First-principles data

With PBE, we obtain for WIrO₆ [P4/mmm] an enthalpy of formation of -1.3 eV atom⁻¹.
Calculations on CaLaNi₂S₆ [Fm3̄m] with PBEsol yield an enthalpy of formation of -0.9 eV atom⁻¹.
Calculations on Si₄GeSn₃ [Cm] with r²SCAN yield an enthalpy of formation of 0.2 eV atom⁻¹.
With r²SCAN, we obtain for ScLuAl2O6 [P-3m1] an enthalpy of formation of -3.5 eV atom⁻¹.
With rev-vdW-DF2, we obtain for Ti3Nb [Amm2] (remark: doubtful: it relaxed to a cell whose proportions differ from the given one's by over 8%) an enthalpy of formation of 0.0 eV atom⁻¹.
With PBEsol, we obtain for SrZnF4 [P4/mmm] an enthalpy of formation of -3.0 eV atom⁻¹.
Calculations on NaH6SO6F [R3] with PBEsol yield an enthalpy of formation of -1.2 eV atom⁻¹.
Calculations on Mn₃SnC [Pm3̄m] with optB86b-vdW yield an enthalpy of formation of -0.1 eV atom⁻¹.
Calculations on LaGaSe₃ [R3̄c] with PBE+D3(BJ) (remark: doubtful: it includes the strain energy of another functional's geometry) yield an enthalpy of formation of -1.1 eV atom⁻¹.
With PET-OMAD-S (machine-learned potential), we obtain for Ga₅P₂As₂Sb [R3m] an enthalpy of formation of -0.3 eV atom⁻¹.
With r²SCAN, we obtain for B2 PtAl [Pm3̄m] an enthalpy of formation of -1.0 eV atom⁻¹. In the lab, PtAl (P213) shows a formation enthalpy of -199.9 kJ/mol (quoted from the de Boer and Pretorius compilations).
Calculations on PdNi₃ [Fm3̄m] with SCAN (remark: doubtful: it includes the strain energy of another functional's geometry) yield an enthalpy of formation of 0.1 eV atom⁻¹.
Calculations on YGaO₃ [R32] with PBE (remark: doubtful: it includes the strain energy of another functional's geometry) yield an enthalpy of formation of -2.5 eV atom⁻¹.
Calculations on manganese aluminum boride MAB phase (ferromagnetic) with PBE yield an enthalpy of formation of -0.5 eV atom⁻¹.
With PBEsol, we obtain for Ag₁₁CuSn₄ [Fmm2] (remark: doubtful: it includes the strain energy of another functional's geometry) an enthalpy of formation of 0.0 eV atom⁻¹.
With r²SCAN, we obtain for YInAl₂O₆ [P3̄m1] (remark: doubtful: it includes the strain energy of another functional's geometry) an enthalpy of formation of -3.0 eV atom⁻¹.
With SevenNet-0 (machine-learned potential), we obtain for ScGe2BiO6 [Amm2] an enthalpy of formation of -1.6 eV atom⁻¹.
With LAK, we obtain for YLuF₆ [P2/m] an enthalpy of formation of -4.5 eV atom⁻¹.
Calculations on LaTiPt₂ [Fm3̄m] with MACE-MPA-0 (machine-learned potential) (remark: not the ground state) yield an enthalpy of formation of -0.7 eV atom⁻¹.
Calculations on Pb₃Si₇ [I4̄m2] with r²SCAN yield an enthalpy of formation of 0.2 eV atom⁻¹.
Calculations on GdCo₄As₂ [P4₂/mnm] with PBE+U yield an enthalpy of formation of -0.5 eV atom⁻¹.
Calculations on Co₉Mn₅ [P3m1] with PET-OMat-S (machine-learned potential) yield an enthalpy of formation of 0.0 eV atom⁻¹.
Calculations on KLaSn₂O₆ [P4/mmm] with SevenNet-l3i5 (machine-learned potential) yield an enthalpy of formation of -2.1 eV atom⁻¹.
Calculations on SiC (silicon carbide) [P3m1] with r²SCAN (remark: doubtful: it includes the strain energy of another functional's geometry) yield an enthalpy of formation of -0.4 eV atom⁻¹. Measurements on SiC (phase not stated) find a formation enthalpy of -65.3 kJ/mol (298 K).
With LDA, we obtain for In₄BAs₂Sb₃ [R3m] an enthalpy of formation of 0.1 eV atom⁻¹.
With PET-MAD-S 1.6 (machine-learned potential), we obtain for In₃AlP₃As [P3m1] an enthalpy of formation of -0.4 eV atom⁻¹.
With SevenNet-0 (machine-learned potential), we obtain for Ta₂O₅ (tantalum pentoxide) [Pbam] an enthalpy of formation of -2.8 eV atom⁻¹. When Ta2O5 (phase not stated) is measured, the formation enthalpy is -489 kcal/mol (298 K).
With PET-MAD-S 1.6 (machine-learned potential), we obtain for Ca₂PF [R3̄m] an enthalpy of formation of -2.2 eV atom⁻¹.
Calculations on CsCl-type cobalt monosilicide with WC yield an enthalpy of formation of -0.5 eV atom⁻¹. In experiments on CoSi (P213), the formation enthalpy is -100 kJ/mol (298 K).
Calculations on CuAu-ordered InGaP₂ with LDA (remark: doubtful: it includes the strain energy of another functional's geometry) yield an enthalpy of formation of -0.3 eV atom⁻¹.
With PBE, we obtain for ZrTiH2 [Pm] an enthalpy of formation of -0.4 eV atom⁻¹.
Calculations on Li2BaMgAsPO8 [P3] with MACE-MPA-0 (machine-learned potential) yield an enthalpy of formation of -2.5 eV atom⁻¹.